We ran hybrid DFT (HSE06) on Hf5C4O (Immm) and found that its density of states within about 0.2 eV of the Fermi level is 0.145 states/eV per atom.
When ZnInPSe (R3m) is calculated with DFT (PBEsol) (remark: without LO-TO splitting), the top optical phonon is 329 cm⁻¹.
When MnCo2Pb (Fm-3m) (uniaxial strain ∥ [001]: -1.5%) is calculated with PBEsol+DMFT, the largest lasting moment of a d shell in the paramagnet is 3.578 μB and the largest instantaneous moment of a d shell is 3.721 μB.
We ran HSE06+D3(BJ) on C4H4TlI3N2 (P-1) and found that its calculated band gap is 2.91 eV.
We ran vdW-DF3-opt2 on dicalcium silicate (I4/mmm) (under 16 GPa pressure) and found that its bulk modulus is 236 GPa. As measured, Ca2SiO4 (P21/c) at ambient pressure has a bulk modulus of 103 GPa (powder).
When Sc6IrCo (I4/mmm) is calculated with PET-OMat-S (machine-learned potential), the bulk modulus is 69 GPa.
When Ba2Pd2Al (Fdd2) is calculated with PET-OMat-S (machine-learned potential), the volume is 28.0 Å³ per atom.
We ran hybrid DFT (HSE06) on Zn4Cu3 (I4/mmm) (under uniaxial strain of +3% in the [110] direction, other dimensions fixed) and found that its density of states within about 0.2 eV of the Fermi level is 0.200 states/eV per atom.
When Sc3VCo4 (R-3m) (cell parameters taken from Sc3VRu4) is calculated with PBEsol+DMFT, the largest lasting moment of a d shell in the paramagnet is 0.690 μB, the largest instantaneous moment of a d shell is 2.092 μB and the mass enhancement of the quasiparticles is 1.957.
When chalcopyrite ZnSiP2 (I-42d) (-1.6% biaxial strain in the (001) plane) is calculated with DFT (PBEsol), the calculated band gap is 1.21 eV. In experiments on unstrained ZnSiP2 (I-42d), the band gap is 2.07 eV (experimental pseudodirect gap quoted from Landolt-Börnstein).
When Sn2S3Se (P-1) is calculated with rev-vdW-DF2 (remark: doubtful), the mean electron mass is 0.37 electron masses.
When TaNbW2 (Fm-3m) is calculated with HSEsol, the calculated band gap is 0.00 eV.
When SrGaP2O8 (C2/m) is calculated with DFT (r2SCAN), the energy of formation is -2.49 eV per atom.
When Tl2Cu2HfSe4 (C2/m) is calculated with DFT (r2SCAN), the volume is 23.5 Å³ per atom.
When TiAlMo5 (Fmm2) (under 3 GPa pressure) is calculated with DFT (r2SCAN), the longest distance from Mo to its first shell of neighbours is 2.730 Å and the change in volume is -1.328 %.
We ran PET-OMat-S (machine-learned potential) on KYCl2Br2 (R3m) and found that its lowest optical phonon at the zone centre (negative if imaginary) is 45.34 cm⁻¹.